First-principles data

Q: What does PET-OMat-S (machine-learned potential) give for TaCrGe (space group P-62m)?
A: The heat of formation is -0.2 eV/atom.

Q: What does HSE03 give for Pt₇Sn (space group Fm-3m, No. 225)?
A: The average volume per atom is 16 Å3/atom.

Task: estimate the PBE+U result for CoCrCsO₄ (space group Pmmn, No. 59).
Answer: net magnetic moment μ 0.3 Bohr magnetons per atom

Experiment gives unstrained OZn (P63mc) a volume of 11.90 Å³/atom (293 K, diffraction).
Task: estimate the rigid-ion Morse (force field) result for OZn (space group P3m1, No. 156) (biaxially strained by +2.4% in the (0001) plane).
Answer: average volume per atom 12 Å3/atom

Task: estimate the HSE06 result for Hg₂Mg₅S₇ (space group I-4m2, No. 119).
Answer: C13 52.21 GPa, C33 71.27 GPa, C44 30.02 GPa, ν_H 0.349, longitudinal wave speed c_L in a polycrystal 4.782 km s⁻¹ and shear sound speed (polycrystalline) 2.302 km s⁻¹

Task: estimate the r²SCAN+D3(BJ) result for C22H14N2 (space group P21/c) (at 4.5 GPa).
Answer: theoretical VBM–CBM gap 2.0 eV

Task: estimate the MACE-MPA-0 (machine-learned potential) result for Ru3Ir2Ni2 (space group R-3m).
Answer: heat of formation 0.1 eV/atom

Task: estimate the PBEsol result for Bi₃O₁₄SbSr₄ (space group C2/m, No. 12).
Answer: electron effective mass m* 0.27 mₑ

Task: estimate the LDA result for C2H3N (space group P21/c) (at 6 GPa).
Answer: lowest Γ-point phonon frequency excluding acoustic modes (imaginary reported as negative) 117.4 cm-1

Q: What does PET-MAD-S 1.6 (machine-learned potential) give for Ba₂BiCa₂Cu₄Sb₃ (space group Cm, No. 8)?
A: The Voigt–Reuss–Hill shear modulus is 34.15 GPa, the Young's modulus E in the Hill approximation is 83.25 GPa, the ν_H is 0.219, the longitudinal wave speed c_L in a polycrystal is 3.918 km s⁻¹, the shear sound speed (polycrystalline) is 2.350 km s⁻¹ and the θ_D from elastic constants is 259.7 K.

Task: estimate the AM05 result for ordered Mg₀.₅Zn₀.₅Se (space group Aem2, No. 39) (remark: doubtful: it includes the strain energy of another functional's geometry).
Answer: heat of formation -0.9 eV/atom

Q: What does SevenNet-0 (machine-learned potential) give for AlAs₂In₆P₅ (space group Cm, No. 8) (remark: without LO-TO splitting)?
A: The maximum zone-center phonon frequency (no LO-TO splitting) is 350 cm-1.

Q: What does mBEEF give for Ga₄ScTa₂ (space group I4/mmm, No. 139) (biaxially strained by +0.75% in the (001) plane)?
A: The N(E) within ~0.2 eV of E_F is 0.376 states/eV per atom.

Task: estimate the WC result for Ag₃TiZr₂ (space group P4/mmm, No. 123) (cell parameters taken from Zr₂TiZn₃).
Answer: theoretical VBM–CBM gap 0.0 eV

Q: What does BLYP give for Al₂As₂Ga₃Sb₃ (space group I-4m2, No. 119)?
A: The theoretical VBM–CBM gap is 0.2 eV.

Task: estimate the r²SCAN+D3(BJ)+SOC result for C6H8N2O2 (space group P21/c).
Answer: directionally averaged hole effective mass (harmonic mean) 2.787 mₑ